Computed values

Formula  Symmetry  Case  Theory  Remark  Result  measured
In$_3$GaSe$_3$S  -  two-dimensional crystal, isotropic in-plane strain of -1.5%  PBEsol  -  conduction band minimum below the vacuum level 4.2 eV  -
ordered MgTe$_{0.5}$S$_{0.5}$  No. 115  -  PBEsol  doubtful  V/N 27 Å³/atom  -
TiWO$_5$  No. 38  [010] axis strained uniaxially by +1.6%  MACE-MPA-0 (machine-learned potential)  -  strain energy per atom 2.763 meV atom⁻¹; σ$_{uniaxial}$ (tensile > 0) 4.024 GPa  -
WTe2  -  sheet, +3% uniaxial strain along a shortest lattice vector  WC  -  directional harmonic mean hole mass ⟨1/m$_h$*⟩⁻¹ 0.402 mₑ  -
NbTi$_3$Ge$_4$Si$_4$  No. 5  -  PBEsol  -  density of electronic states g(E) within roughly 0.4 eV on either side of the Fermi level 0.307 states/eV per atom  -
AgCuO$_4$  No. 74  [010] axis strained uniaxially by +2%  LDA  -  density of electronic states g(E) within roughly 0.4 eV on either side of the Fermi level 0.784 states/eV per atom; highest spin magnetic moment among all atomic sites 0.014 μB  -
Sr$_2$MnP$_2$O$_8$  No. 12  -  PBE+U  -  highest spin magnetic moment among all atomic sites 4.620 μB  -
NbAs2  C2/m  +1% uniaxial strain along [100], other dimensions held  PBEsol  -  nearest-neighbor distance averaged over all atoms 2.609 Å; shortest As nearest-neighbour distance 2.472 Å; largest As–ligand distance in the first coordination shell 3.065 Å  -
calcite-type GaBO$_3$  -  -  PET-OMAD-S (machine-learned potential)  -  V/N 9 Å³/atom  volume 8.53 Å³/atom (100 K, diffraction)
Hf$_3$S$_4$Se$_2$  No. 164  -  optB88-vdW  doubtful: it includes the strain energy of another functional's geometry  ΔH$_f$ -1.7 eV per atom  -
diamond-cubic Ge  No. 227  at 1.5 GPa  Tersoff (force field)  -  V/N 22 Å³/atom  Ge (Fd-3m) at ambient pressure: volume 22.64 Å³/atom (298 K, diffraction)
Mg2Zn3O5  R3m  -1.6% biaxial strain in the (0001) plane  BLYP+D3  -  calculated band gap 1.5 eV  Zn0.6Mg0.4O (alloy, wurtzite, P63mc): optical gap 4.35 eV (film, 298 K, approximate, excitonic absorption edge, barrier layers, optical transmittance)